Calculated properties

TM predicts that intermetallic Fe₄Ir (I4/m) has a magnetic moment per atom of 2.1 μB/atom.

PBEsol predicts that the (101) intermetallic V₂MnRu₃ surface (P4/mmm) (5.7 Å thick film) (remark: not the ground state; doubtful) has a magnetic moment per atom of 0.4 μB/atom.

PBEsol predicts that the (112̄0) intermetallic CoPdNi₃ surface (R3m) (6.3 Å thick film) has a magnetic moment per atom of 0.8 μB/atom.

r2SCAN gives a (010)-oriented surface of manganese chromium tantalum oxide MnCr₂TaO₈ (Cmmm) (9.6 Å thick film) (remark: not the ground state) a magnetic moment per atom of 0.7 μB/atom.

r2SCAN predicts that the (100) surface of Ir2CoZn (I-4m2) (5.5 Å film) has a magnetic moment per atom of 0.6 μB/atom.

r2SCAN gives intermetallic FeCo (Pmma) a magnetic moment per atom of 2.1 μB/atom. Experimentally, FeCo (Pm-3m) has a saturation moment per atom of 2.4 μB (nearly complete atomic order).

LDA gives intermetallic TiCo₅ (Cmmm) a magnetic moment per atom of 0.9 μB/atom.

MS2 gives rutile CrO2 (P42/mnm) a magnetic moment per atom of 0.7 μB/atom. Experiment gives it a saturation moment per atom of 0.6667 μB (rutile, powder, 10 K, magnetometry).

optB88-vdW gives ZrNbNi2Ge4 (P4mm) a magnetic moment per atom of 0.0 μB/atom.

HSE06 gives the neodymium iridium germanide NdIr₂Ge₂ (P4/nmm) a magnetic moment per atom of 0.7 μB/atom.

LDA gives intermetallic Fe₁₃CoIr₂ (P4/mmm) a magnetic moment per atom of 2.2 μB/atom.

HISS predicts that the palladium nickel fluoride PdNiF₆ (R3̄) has a magnetic moment per atom of 0.2 μB/atom. In experiments on it, the saturation moment per atom is 0.177 μB (LiSbF6 type, 4.2 K, magnetization vs 1/H).

r2SCAN predicts that the (101̄0) intermetallic Ru₃Co surface (P6₃/mmc) (9.1 Å thick film) has a magnetic moment per atom of 0.6 μB/atom.

r2SCAN gives the (010) surface of La2Mn2CGe2 (C2/m) (8.2 Å film) a magnetic moment per atom of 1.0 μB/atom.

PBEsol gives intermetallic Mn₄PdPtNi₆ (C2/m) (remark: doubtful: it relaxed to a cell whose proportions differ from the given one's by over 8%) a magnetic moment per atom of 1.4 μB/atom.

PBEsol gives the (110) surface of Hf4MnFe3 (P4/mmm) (11.0 Å film) a magnetic moment per atom of 0.3 μB/atom.